Calculated properties

Task: estimate the r²SCAN result for a W_{Mo} center (next to 4 S and 2 Te) in a sheet of ordered MoS₁.₅Te₀.₅ (1 in 12) (remark: doubtful).
Answer: CBM depth below vacuum 4.72 eV

Q: What does HSE give for LaSbP₂ (010) (space group Cm, #8) (7.9 Å film) (remark: doubtful: the cells may differ in a second way, such as a distortion that only some of them made, so their differences needn't come from the stated change)?
A: The calculated bandgap is 0.36 eV.

Q: What does MACE-MPA-0 (machine-learned potential) give for Al₂W₂MoTa₃ (space group I4mm, #107)?
A: The Voigt–Reuss–Hill shear modulus is 75.07 GPa, the VRH-averaged elastic modulus E is 200.5 GPa, the largest normal-mode wavenumber at the simulation cell's Brillouin-zone center is 277.4 cm^-1, the enthalpy of mixing ΔH_mix from the P4/mmm end members Ta₂WAl and Mo₂WAl is -4.724 meV per atom, the polycrystalline Poisson's ratio ν (Hill average) is 0.335 and the polycrystalline longitudinal sound velocity is 4.742 km/s.

Task: estimate the SG4 result for a neutral Ti_{Hf} center in Ti₃ZrHfN₅ (space group I4mm, #107) (50-atom cell, from the pure elements) (remark: doubtful: it includes the strain energy of another functional's geometry).
Answer: energy of formation 0.27 eV

Task: estimate the PET-OMat-S (machine-learned potential) result for Ni₂V₂Ba₂As₃P (space group C2, #5).
Answer: mean atomic volume 21.0 Å3/atom

Q: What does vdW-DF2 give for Ta substituting for Mo in ZrMo2O8 (space group C2/m) (1 in 8)?
A: The total spin magnetic moment of the cell is 1 μ_B and the largest local magnetic moment (spin contribution) is 0.776 μ_B.

Task: estimate the HISS result for lanthanum yttrium sulfide (LaYS₃) (space group P2₁/m, #11).
Answer: calculated bandgap 2.10 eV

Q: What does GGA-PBEsol give for pyrite-type lead(IV) oxide (110) (5.7 Å film)?
A: The CBM depth below vacuum is 6.44 eV.

Task: estimate the r²SCAN+D3(BJ) result for InAgP₂Se₆ (space group P3̄1c, #163).
Answer: mean atomic volume 24.4 Å3/atom
As measured, it has a volume of 24.26 Å³/atom (diffraction).

Task: estimate the GGA-PBEsol result for a neutral Pd_{Li} center (next to 4 Li and 4 Pd) in PdLi₂Sb (space group F4̄3m, #216) (32-atom cell, from the pure elements).
Answer: energy of formation 0.84 eV

Q: What does HSE give for GaNi₂Sc₃ (101) (space group P4/mmm, #123) (12.0 Å film)?
A: The calculated bandgap is 0.00 eV.

Task: estimate the PET-OMAD-S (machine-learned potential) result for ZnCaBa (space group C2/m, #12).
Answer: mean atomic volume 36.9 Å3/atom

Q: What does r²SCAN give for Ir₃Ru (110) (space group P4/mmm, #123) (5.7 Å film) (remark: doubtful)?
A: The mean density of states in a window of roughly ±0.2 eV centred on EF is 1.213 states/eV per atom.

Task: estimate the HSE result for RhTlFr₂F₆ (space group Fm3̄m, #225).
Answer: me* 0.97 m0

Task: estimate the r²SCAN result for a neutral Va_{Mo} center in MoZr₂Ge₆ (space group C222, #21) (36-atom cell, from the pure elements).
Answer: energy of formation 2.54 eV

Task: estimate the r²SCAN+SOC result for Pd₃Te₂ (010) (space group Ibam, #72) (21.9 Å film).
Answer: mean density of states in a window of roughly ±0.2 eV centred on EF 0.603 states/eV per atom

Task: estimate the r²SCAN result for a Mo_{Ti} center in PtMn₂Ti (space group P4/mmm, #123) (1 in 8).
Answer: mean density of states in a window of roughly ±0.4 eV centred on EF 0.911 states/eV per atom, spin polarisation near the Fermi level 2.99 %, total spin magnetic moment of the cell 1.834 μ_B and largest local magnetic moment (spin contribution) 3.790 μ_B

Task: estimate the LDA result for AuBaGe₂ (100) (space group Cmcm, #63) (11.8 Å film).
Answer: vacuum work function 3.15 eV

Task: estimate the r²SCAN result for a Zn_{Pd} center (next to 10 Pd and 2 V) in Pd₈V (space group I4/mmm, #139) (1 in 24).
Answer: substitution energy -1.08 eV

Q: What does r²SCAN give for ordered HgS₀.₅Te₀.₅ (110) (space group I4̄2d, #122) (6.6 Å film)?
A: The CBM depth below vacuum is 4.33 eV.

Task: estimate the MACE-MPA-0 (machine-learned potential) result for a neutral Va_{O} center (5-fold site) in NpNa₄O₅ (space group I4/m, #87) (30-atom cell, from the pure elements).
Answer: energy of formation 4.76 eV

Task: estimate the r²SCAN result for scheelite-type yttrium orthovanadate.
Answer: lattice parameter along the a axis 5.034 angstrom and cell parameter along the c axis 11.20 angstrom
In the lab, it shows a = 5.04, c = 11.24 Å (powder, X-ray diffraction).

Task: estimate the GGA-PBEsol result for Cu₄BaP₂ (101̄1) (space group R3̄m, #166) (6.9 Å film) (remark: doubtful: the cells may differ in a second way, such as a distortion that only some of them made, so their differences needn't come from the stated change).
Answer: vacuum work function 1.59 eV

Q: What does r²SCAN give for a Pd_{V} center in Ir₃V (space group Pm3̄m, #221) (1 in 8)?
A: The lattice parameter along the a axis is 3.815 angstrom, the average bond length at the dopant site (12 nearest neighbors) is 2.736 angstrom and the relative change in volume per atom is 0.469 %.

Task: estimate the r²SCAN+SOC result for a neutral Va_{W} center (next to 4 Mo and 4 W) in Mo₂W₅ (space group R3̄m, #166) (28-atom cell).
Answer: mean density of states in a window of roughly ±0.4 eV centred on EF 0.473 states/eV per atom

Task: estimate the LDA result for CoZn₅Hf₆N₂ (space group Ima2, #46) (middle pair) (remark: doubtful: the average over energy may be far from the value at the Fermi level itself, and can even change the other way).
Answer: mean density of states in a window of roughly ±0.4 eV centred on EF 0.589 states/eV per atom

Task: estimate the r²SCAN result for a 2D sheet of AlNaP₂Se₆.
Answer: CBM depth below vacuum 3.83 eV

Q: What does SevenNet-0 (machine-learned potential) give for Al₄GaAg₃Ba₂ (space group P4̄m2, #115)?
A: The formation energy from the elements is -0.29 eV per atom.

Q: What does PET-OMat-S (machine-learned potential) give for AgHg2GaSe4 (space group I-42m)?
A: The elastic tensor component C44 is 22.34 GPa, the polycrystalline Poisson's ratio ν (Hill average) is 0.344, the polycrystalline longitudinal sound velocity is 3.161 km/s, the transverse acoustic velocity vT in polycrystalline form is 1.542 km/s and the Debye temperature ΘD from the average sound velocity is 169.3 K.

Task: estimate the HSE result for ordered Mg₀.₅Cd₀.₅Te (010) (space group C2/m, #12) (4.2 Å film).
Answer: CBM depth below vacuum 3.63 eV

Task: estimate the GGA-PBEsol result for In₅AgAu₃ (100) (space group I4̄m2, #119) (6.9 Å film).
Answer: vacuum work function 4.30 eV

Task: estimate the r²SCAN result for CrMgRbF₆ (112̄0) (space group P312, #149) (5.2 Å film).
Answer: CBM depth below vacuum 4.46 eV